| crystal | space group | system | theory | result | expt. |
|---|---|---|---|---|---|
| Ta₃B₂ | P4/mbm | - | PBEsol, harmonic | minimum PBEsol ω_opt at Γ (< 0 if imaginary) 145 cm⁻¹; PBEsol maximum zone-center phonon frequency without the nonanalytic term 621 cm⁻¹; minimum phonon wavenumber over wave vectors that double the unit cell (DFT-PBEsol, negative when imaginary) 89 cm⁻¹; most negative imaginary-mode wavenumber calculated with the PBEsol functional (0 if none) 0 cm⁻¹; maximum phonon frequency (PBEsol) 621 cm⁻¹; average phonon frequency (PBEsol) 318 cm⁻¹ | - |
| Na₃Au₂ | R3̄c | - | PBEsol, harmonic | minimum PBEsol ω_opt at Γ (< 0 if imaginary) 23 cm⁻¹; PBEsol maximum zone-center phonon frequency without the nonanalytic term 195 cm⁻¹; minimum phonon wavenumber over wave vectors that double the unit cell (DFT-PBEsol, negative when imaginary) -6 cm⁻¹; maximum phonon frequency (PBEsol) 200 cm⁻¹ | - |
| 1T-niobium(IV) telluride | P3̄m1 | - | PBEsol, harmonic | minimum PBEsol ω_opt at Γ (< 0 if imaginary) 111 cm⁻¹; PBEsol maximum zone-center phonon frequency without the nonanalytic term 260 cm⁻¹; minimum phonon wavenumber over wave vectors that double the unit cell (DFT-PBEsol, negative when imaginary) 29 cm⁻¹; most negative imaginary-mode wavenumber calculated with the PBEsol functional (0 if none) -56 cm⁻¹; maximum phonon frequency (PBEsol) 260 cm⁻¹ | NbTe2 (monoclinic distorted 1T, C2/m): highest zone-centre phonon 254.1 cm⁻¹ (Raman spectroscopy) |
| Ba₄In₁₀Sn₁₃ | I4̄3m | element: Ba | PBEsol, harmonic | minimum PBEsol ω_opt at Γ (< 0 if imaginary) 12 cm⁻¹; PBEsol maximum zone-center phonon frequency without the nonanalytic term 186 cm⁻¹; minimum phonon wavenumber over wave vectors that double the unit cell (DFT-PBEsol, negative when imaginary) 13 cm⁻¹; most negative imaginary-mode wavenumber calculated with the PBEsol functional (0 if none) 0 cm⁻¹; maximum phonon frequency (PBEsol) 186 cm⁻¹; average phonon frequency (PBEsol) 92 cm⁻¹ | - |
| Hf₂CN | R3̄m | - | PBEsol, harmonic | minimum PBEsol ω_opt at Γ (< 0 if imaginary) 126 cm⁻¹; PBEsol maximum zone-center phonon frequency without the nonanalytic term 660 cm⁻¹; minimum phonon wavenumber over wave vectors that double the unit cell (DFT-PBEsol, negative when imaginary) 89 cm⁻¹; most negative imaginary-mode wavenumber calculated with the PBEsol functional (0 if none) 0 cm⁻¹; maximum phonon frequency (PBEsol) 673 cm⁻¹; average phonon frequency (PBEsol) 346 cm⁻¹ | - |